Calculations on ZrSi2O6 (C222) with rigid-ion Morse (force field) yield a volume of 17.7 Å³ per atom.
Calculations on Tl2CuSr2O6 (Cmce) (uniaxially strained by -1.6% along [010]) with DFT (PBEsol) yield a volume of 14.3 Å³ per atom.
With PET-OMAD-S (machine-learned potential), we obtain for ZrTiN (Cmmm) (-1% uniaxial strain along [010]) a volume of 13.7 Å³ per atom.
Experiment gives V2O5 (Pmmn) at ambient pressure a volume of 12.80 Å³/atom (292 K, diffraction). Calculations on divanadium pentoxide (Pbam) (pressure: 10 GPa) with DFT (PBEsol) yield a volume of 10.3 Å³ per atom.